{"formula": "ordered Mg₀.₅Hg₀.₅Te", "sg": "R3m", "case": "temperature: 900, carriers: electrons, doping: 19", "xc": "DFT-r2SCAN", "calculated band gap with SOC [eV]": 0.38}
{"formula": "orthorhombic silicon diarsenide", "xc": "r2SCAN's bands fitted to HSE06's (with spin-orbit coupling)", "HSE06 band gap of the underlying bands, including spin–orbit coupling [eV]": 1.48}
{"formula": "BaGaF₅", "sg": "P2₁2₁2₁", "xc": "Boltzmann equation in r2SCAN", "ratio of coherence conductivity κ_c to total lattice thermal conductivity κ_L at 300 K (BTE with the r2SCAN functional) [%]": 28.05, "lattice thermal conductivity anisotropy ratio κ_max/κ_min at 300 K (BTE, r2SCAN)": 1.09, "κ_lat along the lowest-conductivity axis (T = 300 K, BTE, r²SCAN) [W/m·K]": 1.20, "⟨Γ/ω⟩ (phonon BTE, r2SCAN, 300 K) [%]": 4.01, "Tr(κ_L)/3 (r2SCAN, T = 300 K) [W/m·K]": 1.25}
{"formula": "Rb₂TaF₇", "sg": "Pmmn", "xc": "DFT-r2SCAN", "density ρ [g/cm3]": 4.42, "signed distance to the hull of all other phases (positive above) [meV atom⁻¹]": -25, "cohesive energy [eV per atom]": 5.02}
{"formula": "LiTiV₃O₁₀", "sg": "Pm", "case": "temperature: 300, grain: 50", "xc": "Boltzmann equation in PET-MAD, on a structure that the potential relaxed and DFT didn't", "orientationally averaged lattice thermal conductivity κ_lat with grain-boundary scattering (d = 50 nm, T = 300 K, ML potential, BTE) [W/m·K]": 2.19}
{"formula": "thortveitite (scandium pyrosilicate)", "sg": "C2/m", "case": "temperature: 300", "xc": "DFT-r2SCAN", "largest principal value of the r2SCAN BTE lattice thermal conductivity tensor at 300 K [W/m·K]": 10.44, "r2SCAN-BTE orientationally averaged lattice thermal conductivity at 300 K in the isotopically pure limit [W/m·K]": 9.70, "four-phonon contribution to the total scattering rate of heat-carrying phonons at 300 K (BTE, r2SCAN) [%]": 15.3, "Λ_50 at 300 K (phonon BTE, r2SCAN) [nm]": 46.1, "lattice thermal conductivity along the a axis at 300 K from the Boltzmann transport equation with r2SCAN [W/m·K]": 9.85, "b-axis lattice thermal conductivity at 300 K from the Boltzmann transport equation with r2SCAN [W/m·K]": 8.76, "observed": "thermal conductivity 9.3 W/(m K) (polycrystal, 295 K, steady-state thermoreflectance)"}
{"formula": "In₃WO₇", "sg": "Cmcm", "xc": "DFT-HSE06", "calculated bandgap [eV]": 0.00}
{"formula": "tetragonal sodium metatantalate", "xc": "DFT-r2SCAN", "density ρ [g/cm3]": 7.05, "signed distance to the hull of all other phases (positive above) [meV atom⁻¹]": 8, "cohesive energy [eV per atom]": 6.40, "observed": "NaTaO3 (Pnma): density 7.127 g/cm³ (single crystal)"}
{"formula": "Sc₂AsS", "sg": "R-3m", "xc": "r2SCAN with the coupling to phonons", "Sommerfeld constant γ from r2SCAN [mJ/(mol K²)]": 4.59}
{"formula": "4H-zinc monosulfide", "xc": "r2SCANh", "volume per atom [Å³/atom]": 19.6, "observed": "volume 19.81 Å³/atom (4-layer polytype, diffraction)"}
{"formula": "stannite copper cadmium germanium sulfide", "xc": "ensemble Monte Carlo (on r2SCAN's valleys corrected by HSE06)", "electron v_avg from x = 0 to 50 nm under an applied field of 100 kV/cm [10⁷ cm/s]": 2.79, "electron drift velocity at 100 kV/cm [10⁷ cm/s]": 0.90}
{"formula": "Sc₂CSb", "sg": "P6₃/mmc", "xc": "DFT-r2SCAN", "root-mean-square band velocity at E_F [10⁵ m/s]": 7.28}
{"formula": "Zr₃CuC", "sg": "Cmcm", "xc": "DFT-r2SCAN", "r2SCAN resistivity of a square wire of width 8 nm at 300 K, including any spin-orbit correction [μΩ cm]": 54.9, "electron mean free time in the Drude model at 300 K [fs]": 13.93, "ρ_ph(77 K) from Ziman's formula (r2SCAN, with any SOC correction) [μΩ cm]": 6.27, "plasma energy ħω_p (r2SCAN) [eV]": 2.85, "phonon-limited TCR at 300 K (r2SCAN, including any SOC correction) [% per K]": 0.378, "resistivity along the most resistive direction divided by that along the least resistive (r²SCAN, any spin-orbit correction included)": 1.25}
{"formula": "(011) lambda-praseodymium orthoborate surface", "xc": "DFT-r2SCAN", "E_surf [J/m2]": 1.06}
{"formula": "Y₅CdTe₄", "sg": "I4/m", "xc": "DFT-r2SCAN", "phonon-limited resistivity at 300 K along the most conductive direction (r2SCAN) [μΩ cm]": 53.90, "resistivity ratio of the least conductive to the most conductive direction at the r2SCAN level": 1.08, "phonon contribution to the resistivity at 77 K (Ziman formula, r2SCAN meta-GGA) [μΩ cm]": 10.68, "phonon-limited (1/ρ)(dρ/dT) at T = 300 K from r2SCAN [% per K]": 0.350, "Drude relaxation time at 300 K (r2SCAN) [fs]": 14.6, "plasma energy ħω_p (r2SCAN) [eV]": 2.43}
{"formula": "SiS₂ (silicon(IV) sulfide)", "sg": "Fdd2", "case": "gap: HSE06, wavelength: 589, thickness: 500", "xc": "r2SCAN with independent particles and HSE06's gap", "spread of the absorption onset energy E_onset between polarisations [eV]": 0.04, "α(589 nm) [per μm]": 0.00, "theoretical maximum solar cell efficiency for a film 500 nm thick [%]": 0.0, "ion-clamped dielectric constant within the independent-particle approximation (IPA)": 4.83, "V-number": 23.1}
{"formula": "La₅Sn₄", "sg": "Cmce", "xc": "DFT-r2SCAN", "remark": "the magnetic order is undecided", "net magnetization [μB per atom]": 0.09}
{"formula": "LiTi₄O₈", "sg": "F-43m", "xc": "r2SCAN, with independent particles", "248 nm k value of the film": 0.73, "thin-film refractive index (n) at λ = 248 nm": 2.26}
{"formula": "ordered TiGe₁.₅Si₀.₅", "sg": "C222₁", "xc": "DFT-r2SCAN", "bulk modulus B [GPa]": 128}
{"formula": "CdMnSnO₄", "sg": "Imma", "xc": "r2SCAN+U", "bulk modulus B [GPa]": 141}
{"formula": "Sr₂NiUO₆", "sg": "P2₁/c", "xc": "DFT-HSE06", "mean free path above which phonons carry half of the heat at 300 K (Boltzmann transport, HSE06) [nm]": 24.1, "relative contribution of four-phonon processes to the scattering of heat-carrying modes at 300 K, from the Boltzmann transport equation with HSE06 [%]": 6.7}
{"formula": "MgIr₆Al₅", "sg": "Immm", "xc": "DFT-r2SCAN", "shear modulus μ [GPa]": 140, "Young's modulus E [GPa]": 352}
{"formula": "LiRu₂Si", "sg": "Fm-3m", "xc": "r2SCAN, from the Fermi surface", "average plasma frequency ω_p [eV]": 8.69}
{"formula": "BeAl₂SiN₄", "sg": "I-42m", "xc": "r2SCAN+rVV10 with independent particles and HSE06's gap, where absorption reaches 1 per μm", "remark": "1.37 eV above the gap", "E(α = 1 μm⁻¹) [eV]": 6.06}